With HSE06, we obtain for RhAuO2 (P63/mmc, #194) a V/N of 12.6 A^3/atom.

Calculations on SnAgSiAs3 (P1, #1) with LDA yield a V/N of 24.0 A^3/atom.

With LDA, we obtain for AgCuNaPS4 (I-4, #82) a V/N of 19.3 A^3/atom.

Calculations on YMoN3 (P21/m) with PET-MAD-S 1.6 (machine-learned potential) yield a V/N of 15.5 A^3/atom.

Calculations on alpha-B with SOGGA yield a V/N of 7.1 A^3/atom. Experimentally, it has a volume of 7.32 Å³/atom (diffraction).

Calculations on Al5Ga2N7 (C2/m, #12) with HSE06 yield a V/N of 8.5 A^3/atom.

With PBEsol, we obtain for Bi2Ba4S (C2/m, #12) a V/N of 39.1 A^3/atom.

Calculations on Ti2LaBaN5 (P4/mmm, #123) with PBEsol yield a V/N of 13.9 A^3/atom.